Compound, Symmetry, System, experiment, Functional, Remark, Result
Fe1 Ni5, P2/m, -, -, optB86b-vdW, -, DOS near E_F (about ±0.4 eV) 1.057 states/eV per atom; spin polarisation near the Fermi level -58.46 %; highest spin magnetic moment among all atomic sites 2.786 μB
Ag1 Ca1 Cs1 H4, I4mm, -, -, ωB97X, -, theoretical bandgap 7.36 eV
In1 Pd3, P6_3/mmc, -, -, GGA-PBEsol, -, DOS near E_F (about ±0.2 eV) 0.834 states/eV per atom; Hill shear modulus 44.25 GPa; Hill-averaged Young's modulus 122.3 GPa; c11 228.0 GPa; c12 156.1 GPa; c13 124.3 GPa
In1 Pt5, C2/m, -, -, HSE06, -, DOS near E_F (about ±0.4 eV) 0.667 states/eV per atom
Al1 Mn2 Pb1, I4mm, keeping the Mn2AlGe lattice, -, r²SCAN, -, DOS near E_F (about ±0.2 eV) 0.542 states/eV per atom; Fermi velocity averaged over the Fermi surface 2.218 10⁵ m/s
Br1 H4 P1, P4/nmm, "+3% shear, axes [100] and [001]", -, MACE-MPA-0+D3(BJ) (machine-learned potential), without LO-TO splitting, highest optical phonon frequency at Γ 2316 1/cm
Ag1 Au2 In2 Ni1, P-4m2, -, -, optB88-vdW, -, theoretical bandgap 0.00 eV
Ag1 Ni2 Ta1, P4/mmm, keeping the VNi2Ag lattice, -, GGA-PBEsol, -, DOS near E_F (about ±0.2 eV) 0.687 states/eV per atom
Au1 Ni1 Ti4, P4/mmm, -, -, LDA, -, lowest Γ-point phonon frequency excluding acoustic modes (imaginary reported as negative) 87.74 1/cm
Ag1 Au1 Se2, C2/m, -, -, HISS, doubtful: it relaxed to a cell whose proportions differ from the given one's by over 8%; without LO-TO splitting, highest optical phonon frequency at Γ 243 1/cm
In3 S2 Se2, C2/m, -3% isotropic strain within the (001) plane, -, PET-OMat-S (machine-learned potential), -, "strain energy 12.40 meV per atom; average in-plane normal stress (+ tensile, − compressive) -2.794 GPa"
Cu3 Se4 Ta1, P-43m, -, band gap = 2.35 eV, HSE12s, -, theoretical bandgap 1.30 eV
Fe1 Ni5 Te6, R-3, -, -, r²SCAN, doubtful, ΔH_f -0.11 eV atom⁻¹
ordered Ti2Mo0.5W0.5Al3, C2/m, [010] axis strained uniaxially by +0.8%, -, PET-OMat-S (machine-learned potential), without LO-TO splitting, highest optical phonon frequency at Γ 349 1/cm
In6WO12, R-3, -1.5% biaxial strain in the (0001) plane, "unstrained In6WO12 (R-3): a = 9.494, c = 8.952 Å", r²SCAN, -, a-axis lattice constant 9.375 Å; c-axis length 9.073 Å; density 7.680 g cm⁻³; average nearest-neighbor distance ⟨d_NN⟩ 2.005 Å; minimum distance from W to its nearest neighbors 1.922 Å; d_max from W to its first coordination shell 1.922 Å
Zr2PtS6, P-3m1, +1% uniaxial strain along [1-100], -, MN15, -, theoretical bandgap 2.85 eV
Hf1 N2 Y1, R-3m, -, -, HSE06, -, c13 122.9 GPa; c33 436.7 GPa; c44 177.3 GPa; Hill-averaged Poisson ratio 0.200; longitudinal sound speed in the polycrystalline material 6.863 km/s; isotropic aggregate V_S 4.201 km/s
O3 Sr1, Aea2, -, -, GGA-PBEsol, without LO-TO splitting, highest optical phonon frequency at Γ 916 1/cm
LiAuC2, P-6m2, -, -, GGA-PBEsol, -, V/N 15.8 Å³ per atom
Hf2 Pd1 Si2, Immm, at p = 1.5 GPa, -, HSE06, without LO-TO splitting, highest optical phonon frequency at Γ 465 1/cm
MgPbSn2Te4, P2/m, -, -, HSE06, -, theoretical direct band gap 0.669 eV
ordered Mg0.5Hg0.5S, R-3m, +0.5% isotropic strain within the (0001) plane, -, r²SCAN, without LO-TO splitting, highest optical phonon frequency at Γ 388 1/cm
AuInSe2, R3m, -, -, LAK, -, DOS near E_F (about ±0.2 eV) 0.218 states/eV per atom; Fermi velocity averaged over the Fermi surface 1.981 10⁵ m/s
Ge1 Pb1 S1 Te1, Cm, -, -, LDA, -, theoretical direct band gap 0.346 eV
Cs2YAgBr6, Fm-3m, -, -, GGA-PBEsol, -, V/N 34.1 Å³ per atom
Ca2 Li1 N1 S1, P4/mmm, -, -, GGA-PBEsol, -, V/N 17.2 Å³ per atom
Al1 Cu1 Nb1 Pt1, F-43m, -, -, MACE-MPA-0 (machine-learned potential), without LO-TO splitting, highest optical phonon frequency at Γ 251 1/cm
Al1 Cu1 Ni1, Cmcm, +1.2% isotropic strain within the (010) plane, -, GGA-PBEsol, -, V/N 11.8 Å³ per atom
RuN2, Pnnm, +1.5% uniaxial strain along [001], -, HSE06, -, V/N 8.9 Å³ per atom
Ca1 H1 Mg1 P1, P4/nmm, -, -, r²SCAN, -, CBM effective mass 0.41 m₀
Ca1 Cu4 P2, R-3m, -0.5% isotropic strain within the (0001) plane, -, r²SCAN, -, lowest Γ-point phonon frequency excluding acoustic modes (imaginary reported as negative) 84.98 1/cm
orthorhombic tridymite (SiO2), C222_1, [100] axis strained uniaxially by +0.8%, unstrained SiO2 (C2221): volume = 15.08 Å³/atom (diffraction), SCAN+rVV10, -, V/N 14.5 Å³ per atom